When a sheet of GaSe (under +2% of biaxial strain in its plane) is calculated with PBE+D3, the electron affinity χ is 4.13 eV. We ran PBE on the (001) surface of Cr3Te4 (C2/m) (6.1 Å film) and found that its surface energy is 0.68 J/m2. We ran PBEsol on ordered Al0.25In0.75P0.25As0.75 (Amm2, orthorhombic) and found that its average distance d_avg from Al to the 4 nearest atoms is 2.484 Å. When a freestanding sheet of ordered Sn0.5Ge0.5Sb2Te4 (Cm, monoclinic) (layer count 2) is calculated with MACE-MPA-0+D3(BJ) (machine-learned potential), the energy of cleavage is 0.49 J/m2. When a sheet of Mo3Te2Se4 is calculated with WC, the electron affinity χ is 3.75 eV. Experiment gives GaTeCl (Pnnm) a volume of 28.80 Å³/atom (diffraction). We ran PET-OMat-S+D3(BJ) (machine-learned potential) on GaTeCl (Pnnm, orthorhombic) and found that its volume is 28.5 Å³/atom. We ran PET-OMat-S (machine-learned potential) on the (001) surface of HfVN2 (Pmmn) (15.3 Å film) and found that its surface energy is 1.75 J/m2. When the BiNa (110) surface (P4/mmm, tetragonal) (12.0 Å thick) is calculated with r2SCAN+rVV10, the vacuum work function is 3.65 eV.